DFT results

When WReO6 in P4/mmm is calculated with PBE, the lattice constant a is 3.812 angstrom and the cell length c is 7.631 angstrom.

When sederholmite (nickel selenide) is calculated with PW91, the V/N is 15.9 Å³ per atom. When it is measured, the volume is 15.51 Å³/atom (diffraction).

We ran vdW-DF-cx on a freestanding sheet of TaS2 (tantalum disulfide) in R-3m (1-layer slab) and found that its density of states within about 0.2 eV of the Fermi energy is 0.502 states/eV per atom.

When ordered In0.25Ga0.75S in P3m1 is calculated with HSE06, the calculated largest spacing between adjacent energy levels near the Fermi level is 2.105 eV and the calculated energy gap between occupied and unoccupied states is 2.105 eV.